Formula; Space group; System; Method; Remark; Result; measured
NbTi3O8; C2/m; -1.2% biaxial strain in the (100) plane; GFN1-xTB (tight binding); -; volume 9.3 Å3/atom; -
orthorhombic HfZrTi2O8; C222; -; r²SCAN; -; volume 12.8 Å3/atom; -
monoclinic PdNi3Ge4; Pm; -; SevenNet-0 (machine-learned potential); -; volume 14.4 Å3/atom; -
orthorhombic TiMo2; Fmmm; -; rSCAN; -; "DOS near EF (about ±0.2 eV) 0.943 states/eV per atom; mean Fermi speed 4.905 10⁵ m/s"; -
In3P2As; P3m1; -; LDA; without LO-TO splitting; highest phonon wavenumber at q = 0 (without LO–TO splitting) 328 cm^-1; -
B2 HfRu; Pm-3m; -; r²SCAN; -; "DOS near EF (about ±0.2 eV) 0.182 states/eV per atom; mean Fermi speed 7.856 10⁵ m/s; arithmetic mean of the Voigt and Reuss shear moduli 109.5 GPa; Hill-averaged Young's modulus 280.2 GPa; elastic stiffness constant C11 415.1 GPa; elastic stiffness constant C12 110.6 GPa"; -
monoclinic Zr5CN4; C2/m; -; LDA; -; DOS near EF (about ±0.2 eV) 0.300 states/eV per atom; -
tetragonal PdPtNi2; P4mm; -; EAM (force field); -; "arithmetic mean of the Voigt and Reuss shear moduli 57.60 GPa; Hill-averaged Young's modulus 156.9 GPa; elastic stiffness constant C11 286.6 GPa; elastic stiffness constant C12 131.9 GPa; elastic stiffness constant C13 169.1 GPa; elastic stiffness constant C33 206.2 GPa"; -
tetragonal TiCo2Al; P4/mmm; -; GGA-PBE; -; lowest zone-center optical phonon frequency (negative if imaginary) 182.9 cm^-1; -
GeSnO4; Pmn21; -; WC; doubtful: it includes the strain energy of another functional's geometry; enthalpy of formation -1.70 eV per atom; -
InP; -; under uniaxial strain of -1% in the [111] direction; GFN1-xTB (tight binding); without LO-TO splitting; highest phonon wavenumber at q = 0 (without LO–TO splitting) 337 cm^-1; unstrained InP (zinc blende, F-43m): highest zone-centre phonon 305 cm⁻¹ (single crystal, 300 K, Raman scattering)
orthorhombic Al3AsSb2; Imm2; ε_biax = +1.6% in the (001) plane; LDA; -; "E(ε) − E(0) 3.598 meV atom⁻¹; mean biaxial stress (tension positive) 1.365 GPa"; -
rhombohedral CdZn3S2Se2; R3m; +2.4% biaxial (11-20) strain at constant perpendicular cell length; Stillinger-Weber (force field); -; "E(ε) − E(0) 13.00 meV atom⁻¹; mean biaxial stress (tension positive) 3.670 GPa"; -
cubic BaSrNb2O6; Fm-3m; -; HSE03; -; calculated Eg 0.00 eV; -
tetragonal ZrCrN2; P4/mmm; lattice parameters set to ZrTiN2 values; GGA-PBE; -; "DOS near EF (about ±0.2 eV) 0.354 states/eV per atom; mean Fermi speed 5.763 10⁵ m/s; spin polarization near EF 19.42 %; maximum site-projected spin moment 2.648 Bohr magnetons"; -
hexagonal ScV2N2Cl; P-6m2; -; optB88-vdW; -; enthalpy of formation -1.50 eV per atom; -
orthorhombic Ca2PbSnO6; Pmm2; -; WC; doubtful: the gap is so narrow that the bands may be inverted; electron effective mass m* 0.14 m₀; -
Cd4SnS3Te2; I4mm; -; r²SCAN; -; "a 4.162 Å; lattice constant c 28.51 Å; volumetric mass density 6.187 g/cc; average nearest-neighbor distance ⟨dNN⟩ 2.672 Å; minimum first-shell coordination distance d_min of Te 2.949 Å; first-shell Te bond distance (max.) 2.960 Å"; -
tetragonal Bi2O2Se; I4/mmm; -; PET-OMAD-S (machine-learned potential); without LO-TO splitting; highest phonon wavenumber at q = 0 (without LO–TO splitting) 410 cm^-1; -
orthorhombic ZrGeSi; F222; lattice parameters set to TiGeSi values; LDA; -; DOS near EF (about ±0.2 eV) 0.309 states/eV per atom; -
trigonal Y3GaSb4; P3m1; at 8 GPa; GGA-PBE; -; calculated Eg 0.19 eV; -
Sr2ZrSnO6; I4/m; -; SevenNet-l3i5+D3(BJ) (machine-learned potential); -; lowest zone-center optical phonon frequency (negative if imaginary) -91.31 cm^-1; -
rock-salt LaN; -; +3% biaxial (001) strain at constant perpendicular cell length; MACE-MPA-0 (machine-learned potential); -; "E(ε) − E(0) 26.04 meV atom⁻¹; mean biaxial stress (tension positive) 6.837 GPa"; -
tetragonal Al3PSb2; I-4m2; -; PET-MAD-S 1.6 (machine-learned potential); -; enthalpy of formation -0.35 eV per atom; -